First-principles data

* ZnGeN2 in R-3m: TM density of states within about 0.2 eV of the Fermi level 0.178 states/eV per atom, mean Fermi velocity 2.662 10⁵ m/s
* CuScF4 in No. 215, at p = 4 GPa: PBEsol volume 15 Å³/atom
* ordered WSe1.5Te0.25S0.25 in No. 1: r2SCAN+D3(BJ) density 8.649 g/cm³, mean distance to the nearest neighbour 2.537 Å, lattice constant a 6.588 Å, lattice constant b 6.792 Å, lattice constant c 7.470 Å, mean distance from the W site to its 8 nearest neighbours 2.630 Å
* NbCr2Se5S in No. 8, +1% [010] uniaxial strain: rev-vdW-DF2 density of states within about 0.2 eV of the Fermi level 0.448 states/eV per atom, spin polarisation near the Fermi level 29.44 %, largest spin moment on one atom 2.507 μB, energy relative to the unstrained cell 0.490 meV/atom, uniaxial stress, positive in tension 1.013 GPa
* CaIn2GeCl6 in R3: PBEsol mean electron mass 0.94 m_e
* MgAg2F12 in No. 115: SevenNet-l3i5+D3(BJ) (machine-learned potential) (remark: doubtful: it relaxed to a cell whose proportions differ from the given one's by over 8%; without LO-TO splitting) top optical phonon 543 cm-1
* ordered Ga0.5Al0.5Te in No. 187: SCAN+rVV10 hole mass (harmonic mean over directions) 0.289 m_e
* SnC in No. 166: PBEsol volume 16 Å³/atom
* MnBPb in P21/m, spins up-down-up-down: r2SCAN (remark: doubtful) energy relative to the parallel start -87.27 meV per Mn atom
* NiRhAl2 in Fm-3m: r2SCAN energy of formation -0.9 eV/atom
* LaMnNP in No. 129, FM ordering: LDA density of states within about 0.4 eV of the Fermi level 0.555 states/eV per atom, spin polarisation near the Fermi level -4.63 %, largest spin moment on one atom 1.188 μB
* AgCd2GaTe4 in No. 121: PBEsol lattice constant a 6.382 Å, lattice constant c 12.58 Å, density 5.918 g/cm³, mean distance to the nearest neighbour 2.696 Å
* ordered Cd0.25Hg0.75S in No. 7: LDA calculated band gap 0.0 eV
* Ag3P11 in No. 8, at p = 3 GPa: PET-OMAD-S (machine-learned potential) volume 19 Å³/atom; vs experiment: Ag3P11 (Cm) at ambient pressure: volume = 20.31 Å³/atom (diffraction)
* ordered MnSe0.75S0.25 in No. 215: PBEsol (remark: not the ground state) density 4.327 g/cm³, mean distance to the nearest neighbour 2.436 Å, lattice constant a 5.724 Å, mean distance from the Mn site to its 4 nearest neighbours 2.480 Å
* rock-salt NaF, +1.6% (001) biaxial strain, out-of-plane dimension fixed: PBEsol+D3(BJ) hole mass (harmonic mean over directions) 2.312 m_e, energy relative to the unstrained cell 2.170 meV/atom, mean in-plane stress, positive in tension 2.137 GPa
* HfPd8 in No. 139, +3% [001] uniaxial strain: r2SCAN lattice constant a 8.262 Å, lattice constant c 4.065 Å, density 12.32 g/cm³, mean distance to the nearest neighbour 2.741 Å, shortest distance from Pd to its first shell of neighbours 2.735 Å, longest distance from Pd to its first shell of neighbours 2.833 Å
* Na3InCl6 in R-3: PBEsol elastic constant C33 37.40 GPa, elastic constant C44 11.84 GPa, Poisson's ratio (Hill average) 0.315, longitudinal speed of sound in a polycrystal 3.718 km/s, transverse speed of sound in a polycrystal 1.933 km/s, elastic Debye temperature 220.2 K
* ZrIr2Co in No. 123, (100) plane strained biaxially by -1.2%: HSE06 volume 14 Å³/atom
* C4Se6 in No. 14, at p = 4 GPa: rVV10 longest distance from C to its first shell of neighbours 1.896 Å, change in volume -13.78 %
* Au7Ni2Sn2Sb in No. 164, at p = 12 GPa: PBEsol volume 16 Å³/atom
* Mg3Ag2P2S in No. 123: r2SCAN energy of formation -0.6 eV/atom
* Sr3Sc2O6 in No. 139, [100], [001] shear strain component = +4.5%: optB88-vdW calculated band gap 2.6 eV
* Y5S6 in No. 12: r2SCAN calculated band gap 0.0 eV